## AlCuTe₂ (space group No. 122), using the r2SCAN-rVV10 relaxed structure
B3LYP results
calculated Eg: 2.6 eV
measured: band gap 2.06 eV (approximate)

## α-Li₃BO₃
GGA-PBEsol results
static dielectric constant κ: 7
measured: static permittivity 5 (ceramic, approximate value, microwave frequency)

## CrAs (space group Pnma)
vdW-DF3-opt2 results
elastic constant C33: 165 GPa
elastic constant C44: 53.6 GPa
elastic constant C66: 122 GPa

## MgSrF₄ (space group No. 4)
r2SCAN+rVV10 results
formation energy: -4.1 eV/atom

## YbB6 (space group Pm-3m)
DFT-LDA results
net magnetization: 0.0 μB per atom

## Ba2YCu3O7 (space group Pmmm)
optB86b-vdW results
cell length a: 3.808 Å
unit-cell parameter b: 3.898 Å
unit-cell parameter c: 11.595 Å
measured: a = 3.814, b = 3.881, c = 11.639 Å (diffraction, on the paper's own axes)

## α-Bi₂Mg₃ (space group No. 164)
GGA-PBEsol results
volume: 28 Å^3/atom

## wurtzite MgTe
optB88-vdW results
cell length a: 4.594 Å
unit-cell parameter c: 7.467 Å
measured: a = 4.54, c = 7.39 Å (wurtzite, 298 K)

## GaCr₂C (space group No. 194)
r²SCAN results
E_coh: 4.46 eV/atom

## Cd₂SrSb₂ (space group No. 164), using the r2SCAN-rVV10 relaxed structure
QSGW with the vertex results
calculated Eg: 0.8 eV

## Bi₂Sr₂O₅ (space group No. 62), structure from r2SCAN relaxation
mTASK results
calculated Eg: 3.6 eV

## V₅Ge₃ (space group No. 140)
PBE+D3 results
volume: 13 Å^3/atom
measured: V5Ge3 (P63/mcm): volume 14.23 Å³/atom (diffraction)

## PbAlO(BO3) (space group Pnma)
vdW-DF2 results
calculated Eg: 2.9 eV

## TlCl (space group No. 221), using the r2SCAN-rVV10 relaxed structure
HSE results
remark: on the structure from r²SCAN+rVV10, of the electrons alone, at long wavelengths
refr. index: 2.23
Δn: 0.000
measured: refractive index 2.247 (cubic, at 589 nm)

## ZrBa₂S₄ (space group No. 139)
r2SCAN0 results
cell length a: 4.969 Å
unit-cell parameter c: 15.786 Å
measured: a = 4.854, c = 15.911 Å (single crystal, 100 K, single-crystal X-ray diffraction)

## B2 MgLa
HSEsol results
cell length a: 3.940 Å
measured: a = 3.965 Å (CsCl type, 298 K)